DFT results

When Ti2Nb3CrN6 in P3m1 (on the lattice of Hf2Nb3CrN6) is calculated with DFT-r2SCAN, the net magnetization is 0.2 μB/atom.
When monoclinic Fe7Pb7F34 in C2/m is calculated with PBEsol0 (remark: not the ground state), the net magnetization is 0.7 μB/atom.
When CuSiO3 in Pmma is calculated with HSE06+D3(BJ) (remark: not the ground state), the net magnetization is 0.2 μB/atom.
When IrCo5 in P-62m is calculated with DFT (LDA), the net magnetization is 1.1 μB/atom.
We ran r2SCAN+rVV10 on trigonal Ba3FeTa2O9 in P-3m1 (+3% biaxial strain parallel to (0001)) and found that its net magnetization is 0.3 μB/atom.
We ran rSCAN on L10 CoPt in P4/mmm (+4.5% biaxial strain in the (001) plane) and found that its net magnetization is 1.3 μB/atom. As measured, unstrained CoPt (P4/mmm) has a net moment of 1.2 μB/atom.
We ran mBEEF on orthorhombic MnPtNi4 in Cmmm and found that its net magnetization is 1.2 μB/atom.
We ran DFT-r2SCAN on orthorhombic MnFeCo2Ni4 in Pmm2 and found that its net magnetization is 1.5 μB/atom.
When tetragonal VAu7 in I4/mmm (at the lattice parameters of VPd7) is calculated with DFT-r2SCAN, the net magnetization is 0.3 μB/atom.
We ran DFT-HSE06 on rhombohedral Zr2RhCo in R-3m and found that its net magnetization is 0.0 μB/atom.
We ran r2SCAN+SOC on Sr2CrNbO6 in Fm-3m (spins ferromagnetic) and found that its net magnetization is 0.3 μB/atom.
When Mn in Im-3m (at 10 GPa) is calculated with WC (remark: doubtful), the net magnetization is 0.6 μB/atom.
We ran DFT-PBEsol on monoclinic Co2Pt2NiAl in C2/m (+1.5% axial strain in the [001] direction) and found that its net magnetization is 0.6 μB/atom.
We ran DFT-r2SCAN on Ni6ZnPb in P-6m2 and found that its net magnetization is 0.2 μB/atom.
We ran vdW-DF-C09 on tetragonal HgVC4N4S4 in I-4 and found that its net magnetization is 0.1 μB/atom.
We ran rVV10 on tetragonal CrPd2Ag in P4/mmm (pressure: 4 GPa) and found that its net magnetization is 0.9 μB/atom.
We ran DFT (LDA) on PuNTe in P4/nmm (+1% biaxial strain in the (001) plane) and found that its net magnetization is 1.2 μB/atom.
When thortveitite-type manganese(II) pyrovanadate is calculated with GAM, the net magnetization is 0.9 μB/atom.
We ran DFT-PBEsol on tetragonal CeBiTe in P4/nmm (-4.5% biaxial strain parallel to (100)) and found that its net magnetization is 0.2 μB/atom.
We ran DFT-r2SCAN on trigonal K2SrMnV2O8 in P-3m1 and found that its net magnetization is 0.4 μB/atom.
When SrRh2O6 in P-31m is calculated with DFT (LDA), the net magnetization is 0.0 μB/atom.
When RhCo3Ni2 in Amm2 is calculated with DFT-PBEsol, the net magnetization is 1.2 μB/atom.
We ran DFT-PBEsol on monoclinic Fe3In4 in C2/m and found that its net magnetization is 0.0 μB/atom.
We ran DFT-r2SCAN on Co3PdNi4 in Pmm2 and found that its net magnetization is 1.1 μB/atom.
When NaCl-type plutonium antimonide (+0.75% biaxial strain parallel to (001)) is calculated with DFT (LDA), the net magnetization is 2.5 μB/atom. Experimentally, unstrained PuSb (Fm-3m) has a net moment of 0.335 μB/atom (by magnetisation measurements).
When La2NiGaO6 in C2/m (spins ferromagnetic) is calculated with DFT-PBEsol, the net magnetization is 0.1 μB/atom.
We ran DFT-r2SCAN on cubic ScHfIrCo in F-43m (-2% biaxial strain parallel to (110)) and found that its net magnetization is 0.3 μB/atom.
When MnGe4S5 in I4 (spins ferromagnetic) is calculated with DFT-HSE06, the net magnetization is 0.5 μB/atom.
When rock-salt chromium monocarbide (-3% biaxial strain parallel to (001)) is calculated with DFT (LDA), the net magnetization is 0.0 μB/atom.
We ran DFT-PBEsol on CsCl-type iron monoaluminide (+0.8% biaxial strain parallel to (111)) and found that its net magnetization is 0.3 μB/atom.
When tetragonal Fe5PtCoNi3 in P4mm is calculated with MGGAC, the net magnetization is 1.9 μB/atom.
We ran r2SCAN+rVV10 on cubic TiIrCoAl in F-43m and found that its net magnetization is 0.2 μB/atom.